Calculated properties

SbIF8 (P-1) was studied in r²SCAN+rVV10, where its net moment equals 0.00 μB/atom. Experimentally, Sr2GaTaO6 (I4/m) has a volume of 12.27 Å³/atom (298 K, diffraction). Sr2GaTaO6 (strontium gallium tantalate) (R-3) was studied in HSE06 hybrid DFT, where its volume equals 12.2 Å³/atom. PbBeF4 (lead fluoroberyllate) (P21) was studied in HSE06+D3, where its net moment equals 0.00 μB/atom. Within r2SCAN meta-GGA, SrOs2Ga2B (P4/mmm) is found to have a calculated band gap of 0.00 eV.